With optB86b-vdW, we obtain for Pt₂HfCaSb₂ [P-4m2, No. 115] an E_f of -0.97 eV/atom.

Calculations on MgTe₂O₅ [Pnma, No. 62] with HSEsol yield an average volume per atom of 13.5 Å³ per atom. As measured, MgTe2O5 (Pbcn) has a volume of 14.44 Å³/atom (295 K, diffraction).